Simulation summary

Task: estimate the r²SCAN+rVV10 result for RbTa7Mo2N10 (P-6m2).
Answer: calculated band gap 0.00 eV

Task: estimate the r²SCAN+rVV10 result for BiTe$_{2}$ (P$\bar{3}$m1, #164).
Answer: calculated band gap 0.00 eV

Q: What does DFT-HSE06 give for Tl$_{2}$Pb$_{2}$O$_{3}$ (R$\bar{3}$m, #166)?
A: The calculated band gap is 0.43 eV.

Q: What does DFT-HSE06 give for ThSn2O4 (I4/mmm)?
A: The calculated band gap is 2.03 eV.

Task: estimate the r²SCAN+rVV10 result for In$_{4}$TiSe$_{2}$S$_{6}$ (R3m, #160).
Answer: calculated band gap 1.35 eV

Q: What does DFT-HSE06 give for Tl$_{7}$RuP$_{8}$O$_{16}$F$_{16}$ (C2/m, #12)?
A: The calculated band gap is 1.72 eV.

Task: estimate the DD-r²SCANH with spin-orbit coupling result for ZrTeO$_{4}$ (P2$_{1}$/c, #14).
Answer: calculated band gap 4.60 eV

When MgTe (F-43m) is measured, the band gap is 3.6 eV.
Q: What does r²SCAN+rVV10 give for B3 magnesium telluride?
A: The calculated band gap is 3.10 eV.

Task: estimate the DFT-HSE06 result for Ca7BeNb8F48 (P1).
Answer: calculated band gap 1.90 eV

Task: estimate the HSE06+D3 result for PtSeO$_{3}$ (C2/m, #12).
Answer: calculated band gap 2.53 eV

In experiments on Cd(OH)2 (P-3m1), the band gap is 4.45 eV (nanostructure, 40 nm, optical absorption).
Q: What does DFT-r2SCAN give for cadmium(II) hydroxide (Cd(OH)$_{2}$) (Cm, #8)?
A: The calculated band gap is 2.31 eV.

Q: What does DFT-HSE06 give for Li$_{17}$Al$_{17}$As$_{4}$Se$_{8}$S$_{20}$ (P$\bar{4}$2m, #111)?
A: The calculated band gap is 3.56 eV.

As measured, BaS2 (C2/c) has a band gap of 2.72 eV (nanostructure, diffuse reflectance).
Q: What does DFT-HSE06 give for barium disulfide (BaS$_{2}$) (C2/c, #15)?
A: The calculated band gap is 2.72 eV.

Q: What does DFT-HSE06 give for Rb$_{5}$Ba$_{3}$WSb$_{3}$O$_{16}$ (P1, #1)?
A: The calculated band gap is 4.77 eV.

Q: What does DFT-HSE06 give for EuIn$_{23}$As$_{8}$Se$_{23}$Br (Cm, #8)?
A: The calculated band gap is 0.90 eV.

Q: What does r²SCAN+rVV10 give for Tb2Te2Se (Pnma) (remark: 4f levels left out)?
A: The calculated band gap is 0.54 eV.